Compound & Space group & Case & Theory & Remark & Result & lab value \\
\hline
bismuth bromide & P6$_3$22, no. 182 & -4.5% biaxial strain parallel to (0001) & rev-vdW-DF2 & - & electron band mass 0.57 m0 & - \\
In$_2$BAlSb$_4$ & P-4m2, no. 115 & - & DFT-PBE & - & average volume per atom 29.9 Å^3/atom & - \\
ordered AlAs$_{0.5}$Sb$_{0.5}$ & R3m, no. 160 & - & DFT-PBEsol & - & K$_0$ 61 GPa & - \\
Zn$_3$SeTe$_2$ & P3m1, no. 156 & +2% biaxial (0001) strain at constant perpendicular cell length & DFT-PBEsol & - & direction-averaged hole mass m$_h$ (harmonic mean) 0.213 m0; total energy per atom referenced to zero strain 7.414 meV per atom; average in-plane stress (σ$_{xx}$ + σ$_{yy}$)/2 (tensile > 0) 2.328 GPa & - \\
ordered ZnIn$_{0.5}$Al$_{1.5}$O$_4$ & Cm, no. 8 & -4.5% biaxial strain parallel to (010) & DFT-PBE & doubtful & direction-averaged hole mass m$_h$ (harmonic mean) 1.932 m0 & - \\
Sr2PNbO6 & P4/mmm & - & DFT-PBE & - & calculated density 5.086 g/cm^3; mean nearest-neighbour distance 2.137 Å; cell parameter a 4.014 Å; c 8.007 Å; mean bond length between the P site and its 6 nearest neighbours 2.014 Å & - \\
Hf$_4$TiTa$_5$Si$_6$ & P3, no. 143 & - & PET-OMAD-S (machine-learned potential) & - & G$_{VRH}$ 77.13 GPa; Young's modulus (Voigt–Reuss–Hill average) 200.4 GPa; single-crystal elastic constant C11 298.4 GPa; single-crystal elastic constant C12 142.9 GPa; single-crystal elastic constant C13 73.86 GPa; single-crystal elastic constant C33 320.9 GPa & - \\
CuBrCl & - & sheet & PBE+U & - & largest atomic spin magnetic moment 0.555 μB & - \\
Pb$_2$LaTaO$_6$ & P4/mmm, no. 123 & - & vdW-DF-C09 & doubtful: it includes the strain energy of another functional's geometry & formation energy per atom -2.15 eV/atom & - \\
Ta$_3$AlC$_2$ MAX phase & - & +1.2% biaxial strain parallel to (0001) & DFT-r2SCAN & - & average volume per atom 13.4 Å^3/atom & unstrained Ta3AlC2 (P63/mmc): volume = 13.18 Å³/atom (293 K, diffraction) \\
ordered Ge$_{0.5}$Si$_{0.5}$O$_2$ & I-4, no. 82 & under uniaxial strain of +2% in the [001] direction, other dimensions fixed & PET-OMat-S (machine-learned potential) & - & total energy per atom referenced to zero strain 1.412 meV per atom; uniaxial stress σ (positive in tension) 1.454 GPa & - \\
WFe$_2$Al & Fm-3m, no. 225 & - & DFT-PBEsol & not the ground state & density of electronic states g(E) within roughly 0.2 eV on either side of the Fermi level 0.798 states/eV per atom; mean carrier speed at the Fermi energy 1.925 10⁵ m/s; spin polarization ratio near the Fermi energy 87.07 %; largest atomic spin magnetic moment 0.507 μB & - \\
vacancy-ordered double perovskite cesium hexachlorostannate & - & - & DFT-PBE & - & static ε$_r$ 6.5 & - \\
NbNi9Zn2 & P4/mmm & - & DFT-PBE & - & largest atomic spin magnetic moment 0.375 μB & - \\
thallium antimony telluride & P4/mmm, no. 123 & - & DFT-PBE & - & average volume per atom 31.2 Å^3/atom & TlSbTe2 (R-3m): volume = 32.93 Å³/atom (diffraction) \\
PtNiGe & P6$_3$/mmc, no. 194 & - & SevenNet-l3i5 (machine-learned potential) & - & G$_{VRH}$ 32.87 GPa; Young's modulus (Voigt–Reuss–Hill average) 93.01 GPa; single-crystal elastic constant C11 263.2 GPa; single-crystal elastic constant C12 182.2 GPa; single-crystal elastic constant C13 148.4 GPa; single-crystal elastic constant C33 197.0 GPa & - \\
ordered Sn$_{0.25}$Ge$_{0.25}$Si$_{0.5}$O$_2$ & Immm, no. 71 & at p = 9 GPa & DFT-PBEsol & without LO-TO splitting & highest phonon wavenumber at q = 0 (without LO–TO splitting) 923 cm-1 & - \\
rock-salt lead sulfide & Fm-3m, no. 225 & - & DFT-HSE06 & - & computed direct band gap 0.625 eV & smallest direct gap = 0.41 eV (rocksalt, 300 K) \\
SnCdO$_2$ & I4mm, no. 107 & - & DFT-PBE & - & calculated density 5.794 g/cm^3; mean nearest-neighbour distance 2.197 Å & - \\
ZnAl$_2$GeO$_6$ & P-6m2, no. 187 & at p = 1.5 GPa & r2SCAN+D3(BJ) & - & average volume per atom 10.1 Å^3/atom & - \\
Ti3N2O3 & Cmc21 & - & DFT-PBEsol & - & average volume per atom 11.4 Å^3/atom & - \\
HfCrN$_2$ & P-6m2, no. 187 & - & DFT-PBEsol & - & mean carrier speed at the Fermi energy 1.611 10⁵ m/s & - \\
LiFeP & P4/nmm, no. 129 & - & DFT-r2SCAN & - & average volume per atom 13.1 Å^3/atom & - \\
VTiCN & R3m, no. 160 & - & GFN1-xTB (tight binding) & - & average volume per atom 8.8 Å^3/atom & - \\
ordered W$_{0.5}$Mo$_{0.5}$ & Cmmm, no. 65 & -0.8% uniaxial deformation along [001] & PET-OMat-S (machine-learned potential) & - & total energy per atom referenced to zero strain 1.080 meV per atom; uniaxial stress σ (positive in tension) -2.661 GPa & - \\
LiYNCl & R3m, no. 160 & - & DFT (LDA) & - & electron band mass 0.68 m0 & - \\
Ti3V3Al2C4 & P-3m1 & - & SevenNet-l3i5 (machine-learned potential) & - & average volume per atom 12.0 Å^3/atom & - \\
ZrNbN2 & Imma & +1% uniaxial strain along [100] & DFT-r2SCAN & - & density of electronic states g(E) within roughly 0.4 eV on either side of the Fermi level 0.388 states/eV per atom; total energy per atom referenced to zero strain 1.173 meV per atom; uniaxial stress σ (positive in tension) 3.503 GPa & - \\
ordered Ge$_{0.625}$Sn$_{0.375}$ & P3m1, no. 156 & - & PET-OMAD-S (machine-learned potential) & - & formation energy per atom 0.05 eV/atom & - \\
Al$_2$NP & R3m, no. 160 & +3% biaxial (0001) strain at constant perpendicular cell length & DFT (LDA) & without LO-TO splitting & highest phonon wavenumber at q = 0 (without LO–TO splitting) 632 cm-1 & - \\
Al$_3$Pt$_2$ & R-3m, no. 166 & - & DFT-PBE & - & formation energy per atom -0.39 eV/atom & Al3Pt2 (P-3m1): formation enthalpy = -475 kJ/mol (quoted from the de Boer and Pretorius compilations) \\
Mg2CdZnSe4 & R-3m & - & DFT-PBE & - & electron band mass 0.22 m0 & - \\